Simulation summary

r²SCAN+SOC gives Sr2ZnCd3Sn2Si2 in C2 a density of states within about 0.2 eV of the Fermi energy of 0.219 states/eV per atom.

PBEsol gives Rb2LaBiTe4 in P2/m a hole eff. mass (directional harmonic avg.) of 0.546 m₀, a Hill shear modulus of 14.43 GPa, a Young's modulus E in the Hill approximation of 36.74 GPa, a Voigt-Reuss-Hill Poisson ratio ν_VRH of 0.273 and a vL (polycrystal) of 2.895 km/s.

HSE06 gives BaSr3Zn4O8 in Pm a computed E_gap of 3.81 eV.

PBEsol predicts that KAlO2 in Pna21 has a lowest Γ-point phonon frequency excluding acoustic modes (imaginary reported as negative) of 67.75 cm-1.

LAK predicts that ordered Sn0.375Si0.625 in R3m has a computed E_gap of 0.00 eV.

HISS gives Ca2CrSbO6 in C2/m a hole eff. mass (directional harmonic avg.) of 2.148 m₀ and a largest local magnetic moment (spin contribution) of 2.602 μB. Experimentally, Ca2CrSbO6 (P21/c) has an ordered moment of 2.6 μB (for Cr, low-temperature neutron powder diffraction).

WC predicts that Ni3SbSn2 in P6/mmm has a density of states within about 0.2 eV of the Fermi energy of 0.675 states/eV per atom.

r2SCAN gives Rb2ZnSnTe4 in I-42m a static εr of 9.8.

PET-OMat-S (machine-learned potential) gives Rh2ZnIn in P4/mmm (+1% biaxial strain in the (110) plane) a lowest Γ-point phonon frequency excluding acoustic modes (imaginary reported as negative) of 113.1 cm-1.

HSE06 gives SrLiZn2Ga in Imm2 a lowest Γ-point phonon frequency excluding acoustic modes (imaginary reported as negative) of 18.10 cm-1.

r²SCAN+rVV10 predicts that Sn2Pb2S2TeSe in Pm (+1.2% uniaxial deformation along [100]) has a lowest Γ-point phonon frequency excluding acoustic modes (imaginary reported as negative) of 26.47 cm-1.

HSE12s predicts that La2NiPd in P4/mmm has a density of states within about 0.2 eV of the Fermi energy of 0.714 states/eV per atom.

PET-OMat-S (machine-learned potential) gives TaRhFe in P63/mmc a lowest Γ-point phonon frequency excluding acoustic modes (imaginary reported as negative) of 77.28 cm-1.

r2SCAN gives YTiNbIr2 in I-4m2 a density of states within about 0.2 eV of the Fermi energy of 0.646 states/eV per atom, a direction-averaged ωp of 3.731 eV, an intraband plasma energy for polarisation parallel to the basal plane of 3.900 eV, an ωp ∥ c of 3.367 eV, a ρ × λ (directional average) of 14.48 10⁻¹⁶ Ω m² and an ab-plane ρ × λ of 13.48 10⁻¹⁶ Ω m².

HSEsol predicts that ScGaAl2N4 in Cmmm has a computed lowest direct band-gap energy E_dir of 3.489 eV.

B3LYP predicts that ordered chalcopyrite ZnSnP2 (ε_biax = +1% in the (001) plane) has a computed lowest direct band-gap energy E_dir of 1.885 eV. As measured, ZnSnP2 (chalcopyrite, I-42d) has a band gap of 1.45 eV (300 K, direct, undoped).